According to PBEsol, ZnV2O6 in C2 (+1.5% biaxial strain in the (100) plane, other dimensions held) has a static permittivity of 13.3. When unstrained ZnV2O6 (C2/m) is measured, the static permittivity is 14.6 (polycrystal, microwave dielectric measurement).